At the HSE level, tetragonal Hg4MgTe5 [I-4] shows a calculated lowest direct bandgap of 0.58 eV, a mass per unit volume of 6.95 g cm⁻³ and a formation energy ΔEcp relative to the most competing phases of 7 meV/atom.
According to HSE06 with spin-orbit coupling where it matters, at 300 K, monoclinic gallium(III) telluride [Cc] has a m*_DOS,e (HSE06) of 0.63 mₑ.
At the r²SCAN level, ZrAuZn2 [Cmcm] shows a formation energy from the elements of -0.42 eV atom⁻¹.
According to r²SCAN, for the best-conducting or the mean polarisation, orthorhombic Ni7Ca2P4 [Pmn21] (remark: above a zero of ε1 at 1.35 eV that is too damped to count) has a lowest plasmon energy ħω_p (highest-conductivity or averaged polarization) of 18.91 eV.
At the r²SCAN level, orthorhombic SnTi3N [Cmcm] shows an electron-phonon resistivity at 300 K of 51.9 μΩ-cm.
At the strained cells' stresses (r²SCAN+rVV10) level, RbK2Ag3As2 [R-3m] shows a longitudinal modulus M passed to AMSET of 48 GPa.
At the r²SCAN level, hexagonal CuCaGe [P-6m2] shows a mass per unit volume of 4.90 g cm⁻³, a formation energy ΔEcp relative to the most competing phases of 21 meV/atom, a cohesive energy of 3.78 eV atom⁻¹ and a density of states at the Fermi level of 0.36 per eV per atom.
According to r²SCAN+rVV10, orthorhombic MgCaBaSb2 [Cmc21] has a formation energy from the elements of -1.16 eV atom⁻¹.
At the r²SCAN+DMFT at 600 K with no U on the anions and a fixed double counting, paramagnetic, from the conductivity under 0.5 eV level, alpha-manganese arsenide (double counting: fixed, bands: r2scan, kelvin: 600, wavelength: 5000) shows a ħω_p (DMFT, σ(ω) integrated from 0 to 0.5 eV) of 3.61 eV.
According to r²SCAN, a (0001) slab of rhombohedral Sc4N3 [R-3m] has a workfunction of 4.71 eV.
At the r²SCAN level, ScNiRhSi3 [I4/mmm] shows a shear modulus μ of 91 GPa and a Young's modulus (Y) of 229 GPa.
At the HSE level, trigonal Ba2CN2F2 [P-3m1] shows a calculated lowest direct bandgap of 4.81 eV.
According to r²SCAN+rVV10, ZrS3 [P21/m] has a lattice thermal conductivity κa at room temperature from r2SCAN BTE calculations of 11.63 W/mK, a b-axis lattice thermal conductivity at room temperature from the Boltzmann transport equation with r2SCAN of 23.22 W/mK, a lattice thermal conductivity along [001] at room temperature obtained by solving the BTE with r2SCAN force constants of 1.94 W/mK, a Λ at κ_cum/κL = 0.5 (r2SCAN phonon BTE, 300 K) of 66.6 nm, a lattice contribution to the thermal conductivity at room temperature (directional average, single isotope per element, r2SCAN + BTE) of 12.42 W/mK and a four-phonon (4ph) share of scattering among the phonons responsible for heat transport at room temperature from the Peierls–Boltzmann equation in r2SCAN of 9.0 %.
At the r²SCAN level, tetragonal ZnFeTi4 [P4/mmm] shows a shear modulus μ of 67 GPa and a Young's modulus (Y) of 173 GPa.
According to r²SCAN, monoclinic Al2InAs3 [Cc] has an ε_elec from r2SCAN of 9.19.
According to r²SCAN+rVV10, cubic SnPtMgLi [F-43m] has a formation energy from the elements of -0.70 eV atom⁻¹.
According to r²SCAN, Reuss's bound at 300 K, VSe [P63/mmc] has a r2SCAN Reuss-averaged bulk modulus at room temperature of 80.3 GPa.
At the a calculation of effective masses (r²SCAN on HSE06's structure, without spin-orbit coupling) level, Mg3Hg2Se5 [I-4m2] shows an electron density-of-states effective mass of 0.16 mₑ, a hole DOS mass of 2.72 mₑ, a direction-averaged hole mass of 0.89 mₑ, a minimum energy separation to the next conduction band for states near the CBM of 1.94 eV, a lightest principal electron mass of 0.15 mₑ and a largest principal value of the conduction-band effective mass tensor of 0.21 mₑ.
According to r²SCAN, Ba2HfO4 [I4/mmm] has an electron effective mass of 0.56 mₑ.
At the HSE level, orthorhombic silver selenide [Pnma] shows a calculated lowest direct bandgap of 0.32 eV. As measured, Ag2Se (P212121) has a band gap of 0.2 eV (polycrystal).
At the HSE level, orthorhombic yttrium borate [Cmcm] shows a calculated lowest direct bandgap of 7.12 eV.
According to r²SCAN, tetragonal Pd4NdAs2 [P42/mnm] has a spectral width of the hyperbolic region of 0.00 eV, a chroma C* of 7, a CIELAB L* of 77, a CIELAB a* of 6, a colour coordinate b* of 5 and a lowest of the three principal plasma energies of 3.01 eV.
According to r²SCAN, tetragonal Zn9Au2Y [I41/amd] has a net spin moment of 0.00 μB/atom.
At the r²SCAN level, rhombohedral PtNiF6 [R-3] shows a shear modulus μ of 33 GPa and a Young's modulus (Y) of 80 GPa.